DFT results

When zinc-blende BeTe (sheared by +2.25% between the [110] and [001] axes) is calculated with MACE-MPA-0+D3(BJ) (machine-learned potential) (remark: without LO-TO splitting), the top zone-centre optical mode is 484 cm-1. In experiments on BeTe (F-43m), the highest zone-centre phonon is 461 cm⁻¹ (film, Raman scattering).
When tetragonal ordered In0.25Ga0.25Al0.5N (P-42m, #111) (biaxial ε_∥ = +1.6%, (110) plane) is calculated with DFT (PBEsol) (remark: without LO-TO splitting), the top zone-centre optical mode is 651 cm-1.
We ran PET-MAD-S 1.6 (machine-learned potential) on rhombohedral ordered In0.6Al0.4Sb0.4As0.6 (R3m, #160) (+2% axial strain along [1-100] at fixed cross-section) (remark: without LO-TO splitting) and found that its top zone-centre optical mode is 351 cm-1.
When tetragonal Ag2RhTi (I4/mmm, #139) (pressure: 1.5 GPa) is calculated with r2SCAN meta-GGA (remark: without LO-TO splitting), the top zone-centre optical mode is 232 cm-1.
We ran DFT (PBEsol) on cubic Ir3Cr (Pm-3m, #221) (remark: without LO-TO splitting) and found that its top zone-centre optical mode is 188 cm-1.
When tetragonal perovskite NbKO3 (+2% axial strain along [001] at fixed cross-section) is calculated with DFT (PBEsol) (remark: without LO-TO splitting), the top zone-centre optical mode is 617 cm-1. Experiment gives unstrained NbKO3 (orthorhombic perovskite, Amm2) a highest zone-centre phonon of 601 cm⁻¹ (ceramic, Raman).
We ran r2SCAN meta-GGA on orthorhombic Mn6V3NbTa2 (Cmmm, #65) (biaxial ε_∥ = +3%, (010) plane) (remark: without LO-TO splitting) and found that its top zone-centre optical mode is 326 cm-1.
When orthorhombic ordered Mg0.75Hg0.25S (Cmmm, #65) (sheared by +5.4% between the [100] and [010] axes) is calculated with HISS (remark: without LO-TO splitting), the top zone-centre optical mode is 327 cm-1.
We ran r2SCAN meta-GGA on rhombohedral ordered Cd0.4Zn0.6S0.4Te0.6 (R3m, #160) (pressure: 1.5 GPa) (remark: without LO-TO splitting) and found that its top zone-centre optical mode is 322 cm-1.
We ran r2SCAN+D3(BJ) on orthorhombic SbAsS2F2 (Pmn21, #31) (remark: without LO-TO splitting) and found that its top zone-centre optical mode is 394 cm-1.
When orthorhombic InRbSe (Cmcm, #63) (uniaxially strained by +2% along [010]) is calculated with MACE-MPA-0 (machine-learned potential) (remark: without LO-TO splitting), the top zone-centre optical mode is 161 cm-1.
When orthorhombic Ga2InSb3 (Cmc21, #36) is calculated with r2SCAN meta-GGA (remark: without LO-TO splitting), the top zone-centre optical mode is 217 cm-1.
We ran HSE06 hybrid DFT on Ra2TlTaO6 (Fm-3m) (remark: without LO-TO splitting) and found that its top zone-centre optical mode is 791 cm-1.
When hexagonal IrNaTe2 (P63/mmc, #194) (biaxial ε_∥ = +0.75%, (0001) plane) is calculated with PET-OMat-S (machine-learned potential) (remark: without LO-TO splitting), the top zone-centre optical mode is 171 cm-1.
We ran HSE06 hybrid DFT on tetragonal Mo4Ta (I4/m, #87) (remark: without LO-TO splitting) and found that its top zone-centre optical mode is 273 cm-1.
We ran AM05 on MgHfNi2 (Fm-3m) (remark: without LO-TO splitting) and found that its top zone-centre optical mode is 309 cm-1.
When LiSrCuF6 (P312) is calculated with DFT-LDA (remark: without LO-TO splitting), the top zone-centre optical mode is 520 cm-1.
When cubic FeRuZrSc (F-43m, #216) is calculated with MACE-MPA-0 (machine-learned potential) (remark: without LO-TO splitting), the top zone-centre optical mode is 234 cm-1.
We ran DFT (PBEsol) on orthorhombic Al3PtRu2 (Cmmm, #65) (remark: without LO-TO splitting) and found that its top zone-centre optical mode is 353 cm-1.
We ran r2SCAN meta-GGA on rhombohedral MoPb3O6 (R-3, #148) (remark: without LO-TO splitting) and found that its top zone-centre optical mode is 723 cm-1.
When trigonal ordered Cd0.25Hg0.5Zn0.25Te (P3m1, #156) is calculated with r2SCAN meta-GGA (remark: without LO-TO splitting), the top zone-centre optical mode is 176 cm-1.
When ZrCo2P2 (P-3m1) (+1% uniaxial strain along [11-20]) is calculated with HSE06 hybrid DFT (remark: without LO-TO splitting), the top zone-centre optical mode is 423 cm-1.
When BaSrAg2P2 (P-3m1) is calculated with PBEsol+SOC (remark: without LO-TO splitting), the top zone-centre optical mode is 241 cm-1.
When monoclinic HfS3 (P21/m, #11) (uniaxially strained by +4.5% along [010]) is calculated with r2SCAN+D3(BJ) (remark: without LO-TO splitting), the top zone-centre optical mode is 535 cm-1. When unstrained HfS3 (P21/m) is measured, the highest zone-centre phonon is 527 cm⁻¹ (298 K, Ag mode, Raman).